| Compound | Space group | System | Method | Average volume per atom [Å³/atom] | lab value |
|---|---|---|---|---|---|
| P2TeO8 | Pnnm | ε_biax = +3% in the (001) plane | PET-OMAD-S (machine-learned potential) | 13.5 | - |
| dimanganese boride | I4/mcm | - | DFT-PBE | 8.9 | volume = 9.29 Å³/atom (diffraction) |
| NbWTa2Se8 | P3m1 | pressurized to 6 GPa | PBE+D3(BJ) | 19.2 | - |
| Sc2TiNbAg4 | Pmm2 | - | DFT-PBEsol | 17.7 | - |
| Ge3Si5 | Cmm2 | at 6 GPa | GFN1-xTB (tight binding) | 21.4 | - |
| MoSeTe | P-3m1 | ε_biax = +2% in the (0001) plane | PET-OMAD-S+D3(BJ) (machine-learned potential) | 21.3 | - |
| rock-salt lithium hydride | - | - | optB88-vdW | 8.1 | volume = 8.45 Å³/atom (diffraction) |
| B3NP2 | P3m1 | - | PET-OMAD-S (machine-learned potential) | 9.7 | - |
| rock-salt vanadium nitride | Fm-3m | - | DFT-r2SCAN | 8.7 | volume = 8.79 Å³/atom (diffraction) |
| ordered GaP0.8As0.2 | I-4 | - | PET-OMat-S+D3(BJ) (machine-learned potential) | 20.7 | - |
| SnSiO4 | I41md | - | DFT (LDA) | 9.8 | - |
| Ba3AlAs3 | Cmce | - | PET-OMAD-S+D3(BJ) (machine-learned potential) | 30.5 | volume = 32.33 Å³/atom (200 K, diffraction) |
| PbSnPBi | R3m | - | DFT-PBE | 35.0 | - |
| Pb4Sn3Se7 | R-3m | R-3m ordered phase, 14% dissimilar pairs | MACE-MPA-0 (machine-learned potential) | 29.1 | - |
| Na2CaSnO4 | C2/m | - | DFT (LDA) | 12.2 | - |
| Ag3Au3Sn2 | P-6m2 | - | MACE-MPA-0 (machine-learned potential) | 19.6 | - |
| CdZnSSe | R3m | - | optB88-vdW | 24.9 | - |
| Pb2HfRuO6 | I4mm | - | SevenNet-0 (machine-learned potential) | 13.6 | - |
| In3GaSe3S | P3m1 | - | r2SCAN+rVV10 | 27.4 | - |
| TaVF | Cm | ε_biax = +2% in the (001) plane | DFT-PBEsol | 13.7 | - |
| Ga3LuO6 | R3 | - | DFT-PBE | 10.9 | - |
| CdZnTe2 | P-4m2 | -1.5% uniaxial strain along [100] | DFT-r2SCAN | 31.3 | - |
| cubic potassium hexafluorosilicate | - | ε_biax = +1% in the (001) plane | DFT-r2SCAN | 14.6 | unstrained K2SiF6 (Fm-3m): volume = 14.47 Å³/atom (diffraction) |
| Hf2Fe4SnC | P4/mmm | - | PET-MAD-S 1.6 (machine-learned potential) | 12.9 | - |
| w-boron nitride | P6_3mc | under uniaxial strain of +2% in the [0001] direction | DFT-PBEsol | 6.0 | unstrained BN (F-43m): volume = 5.91 Å³/atom (diffraction) |
| SnSb2Te4 | R-3m | - | rev-vdW-DF2 | 32.6 | volume = 31.94 Å³/atom (diffraction) |
| TiGe3O8 | C2/m | - | DFT-r2SCAN | 9.6 | - |
| Ti2Si3C5 | P3m1 | at 5 GPa | DFT-PBEsol | 11.0 | - |
| ordered Ge0.5Si0.5O2 | Cmmm | under uniaxial strain of +1% in the [100] direction | DFT-r2SCAN | 8.6 | - |
| cubic PbHfO3 | Pm-3m | started as Pm-3m | DFT (LDA) | 13.5 | PbHfO3 (Pbam): volume = 13.97 Å³/atom (diffraction) |
| stannite copper cadmium tin selenide | I-42m | ε_biax = -0.8% in the (001) plane | PET-OMAD-S (machine-learned potential) | 23.9 | unstrained Cu2CdSnSe4 (I-42m): volume = 24.26 Å³/atom (diffraction) |
| Sn5ZnSe6 | R3 | - | PET-MAD-S 1.6 (machine-learned potential) | 32.0 | - |